K₂PdC₂ in P-3m1; hybrid DFT (HSE06); computed band gap: 2.29 eV [observed: optical gap 2.55 eV (at the absorption edge's inflection point, at an unstated temperature, by diffuse reflectance, on a powder)]
(10-10) CeNiAl surface in P-62m, spin polarization neglected; DFT (r2SCAN); work function: 2.66 eV